DFT results

r²SCAN run on LuCu4Be [#187] finished: bulk modulus B_0 = 126 GPa
HSE06 run on Rb2NaCrCl6 [Fm-3m] finished: net magnetization = 0.00 Bohr magnetons per atom
r2SCAN+D4 run on rhombohedral germanium selenide, (01-15) face finished: γ_surf = 0.31 J/m2
Boltzmann equation in PET-OMat, on a structure that the potential relaxed and DFT didn't run on AgCdGaTe3 [Cm], temperature: 300 finished: average lattice thermal conductivity at 300 K from the Boltzmann transport equation with a machine-learned potential = 1.74 W m-1 K-1, κ_L along the highest-κ_L direction (BTE, MLIP, 300 K) = 1.79 W m-1 K-1, min. principal κ_L (300 K, BTE, MLIP) = 1.65 W m-1 K-1, max/min LTC anisotropy at 300 K (MLIP-BTE) = 1.08, average lattice thermal conductivity without isotope scattering at 300 K from the Boltzmann transport equation with a machine-learned interatomic potential = 1.75 W m-1 K-1, mean relative phonon linewidth at 300 K (BTE, machine-learning potential) = 3.69 %
r2SCANh run on Sr2Ta2O7 (strontium pyrotantalate) [#63] finished: theoretical minimum direct band gap = 4.33 eV, theoretical SOC-corrected band gap = 4.29 eV, mass per unit volume = 7.03 g/cm³, formation energy ΔE_cp relative to the most competing phases = -12 meV atom⁻¹ [measured: band gap = 4.5 eV, band gap = 4.6 eV]
r²SCAN run on CuHg2BSe4 [#121] finished: heat of formation = -0.17 eV atom⁻¹
r²SCAN run on Zn5In2S8 [#3], temperature: 300 finished: lattice thermal conductivity along the most conductive direction at 300 K (BTE, r2SCAN) = 9.67 W m-1 K-1, mean κ_lat at 300 K with no phonon–isotope scattering (r2SCAN phonon BTE) = 8.91 W m-1 K-1, r2SCAN BTE 4ph share of heat-carrying phonon scattering at T = 300 K = 10.0 %, phonon mean free path at 50% cumulative lattice thermal conductivity at 300 K (BTE, r2SCAN) = 180.6 nm, κ_L along a at 300 K (BTE, r2SCAN) = 9.65 W m-1 K-1, κ_L along b at 300 K (r2SCAN, phonon BTE) = 7.51 W m-1 K-1
r²SCAN run on ZrNb4C4 [#87] finished: 300 K resistivity of 8-nm-wide square nanowires from r2SCAN, corrected for spin-orbit interaction where applicable = 32.0 uOhm cm, electron transport relaxation time τ_tr at 300 K (Drude model, r2SCAN, incl. any SOC correction) = 6.7 fs, r2SCAN Ziman electron-phonon resistivity at 77 K, SOC-corrected where applicable = 3.99 uOhm cm, r2SCAN plasma energy including any spin-orbit correction = 4.34 eV, temperature coefficient of the phonon-limited resistivity at 300 K (r2SCAN, with any spin-orbit correction) = 0.434 % per K, ρ_max/ρ_min over crystal directions = 2.09
r2SCAN+U run on CaLaFeSbO6 [#1] (remark: without LO-TO splitting) finished: highest phonon wavenumber at q = 0 (without LO–TO splitting) = 679 1/cm
r²SCAN run on K2Zn3O4 [#15], (110) face finished: ionization energy = 3.09 eV
r2SCAN+U run on perovskite RbUO3 finished: atomic volume = 16.3 A^3/atom [measured: volume = 16.15 Å³/atom (diffraction)]
r2SCAN+U run on K2Cu3Ge5O14 [#2] finished: bulk modulus B_0 = 62 GPa
HSE06 run on Sr4(CN2)N2 [#62], temperature: 300 finished: c-axis lattice thermal conductivity at 300 K from the Boltzmann transport equation with HSE06 = 0.71 W m-1 K-1
r2SCAN with the gap of HSE06, with independent particles run on BaPb(BO3)2 [#148] finished: extinction coefficient κ of the film at a wavelength of 193 nm = 0.57, film RI at 193 nm = 1.73
r²SCAN run on ZnAlPSe [R3m] finished: bulk modulus B_0 = 77 GPa
harmonic phonons in HSE06 (as a correction to r2SCAN's, with PBEsol+U's Born charges) run on VO (vanadium monoxide) [#59] finished: one-dimensional root-mean-square displacement of oxygen at 298 K (HSE06) = 0.067 Å, phonon band centre ω_av of O at the HSE06 level = 440 1/cm
r2SCAN+rVV10 run on Cs2PdAs2 [Cmcm] finished: shear modulus of elasticity = 10 GPa, Young's modulus E = 27 GPa
r²SCAN run on LiAlTe2 (lithium aluminum telluride) [#122], (211) face finished: γ_surf = 0.47 J/m2
vdW-DF3-opt2 run on ZnAl5 [#123] finished: theoretical band gap = 0.00 eV
the bands' velocities (r2SCAN, with PBEsol's spin-orbit correction) run on ScRe2 [#227] finished: r2SCAN plasma energy including any spin-orbit correction = 5.20 eV
r2SCAN+rVV10 run on Cs12S3I5 [#2] finished: atomic volume = 55.2 A^3/atom
r2SCAN+rVV10 run on ScZr2Te4 [#12] finished: heat of formation = -1.20 eV atom⁻¹
HSE06 run on pyrochlore Y2Ge2O7 [Fd-3m] finished: theoretical minimum direct band gap = 5.31 eV, theoretical SOC-corrected band gap = 5.19 eV
r2SCAN with independent particles and HSE06's gap, at long wavelengths run on Na5AsS4Br2 [#38] finished: independent-particle birefringence Δn in the long-wavelength limit = 0.035, static refractive index in the independent-particle approximation = 1.86